First-principles data

DFT (r2SCAN) gives pyroxene-type BiGaO3 a calculated E_gap of 2.40 eV.

r²SCAN+rVV10 predicts that AsSZr [P4/nmm, tetragonal] has a calculated E_gap of 0.00 eV.

hybrid DFT (HSE06) predicts that Ge4Li6Mg6Se13 [I-43m, cubic] has a calculated E_gap of 3.13 eV.

DFT (r2SCAN) gives InLa2Ni2 [Cmmm, orthorhombic] a calculated E_gap of 0.00 eV. As measured, InLa2Ni2 (P4/mbm) has a band gap of 0 eV (a metal, no gap).

hybrid DFT (HSE06) predicts that AlCa2NbO6 [R-3, rhombohedral] has a calculated E_gap of 5.03 eV.

DFT (r2SCAN) gives Ba8P3Pt3 [R3, rhombohedral] a calculated E_gap of 0.00 eV.

hybrid DFT (HSE06) predicts that Ba2BrH3 [P-3m1, trigonal] has a calculated E_gap of 3.09 eV.

DD-r²SCANH predicts that Ca2O4Si [P21/c, monoclinic] has a calculated E_gap of 8.11 eV.

hybrid DFT (HSE06) gives CsAlH4 [I41/amd] a calculated E_gap of 5.40 eV.

hybrid DFT (HSE06) predicts that K3CuO [Pm-3m] has a calculated E_gap of 1.49 eV.

DFT (r2SCAN) gives O8P2Zn3 [P21/c, monoclinic] a calculated E_gap of 4.16 eV.

DD-r²SCANH gives rock salt ClK a calculated E_gap of 9.01 eV. As measured, ClK (Fm-3m) has a band gap of 8.5 eV (rock-salt, approximate).

hybrid DFT (HSE06) gives spinel In2S4Zn a calculated E_gap of 2.44 eV. When it is measured, the band gap is 2.4 eV (spinel, 80 K, photoluminescence and resonant Raman).

hybrid DFT (HSE06) predicts that AgBr2Na [R-3m, rhombohedral] has a calculated E_gap of 3.56 eV.

hybrid DFT (HSE06) predicts that BRb3S3 [P21/c, monoclinic] has a calculated E_gap of 3.70 eV.

HSE06+D3 predicts that defect chalcopyrite CdAl2S4 [I-4] has a calculated E_gap of 4.13 eV. As measured, CdAl2S4 (I-4) has a band gap of 4.2 eV (tetragonal, approximate).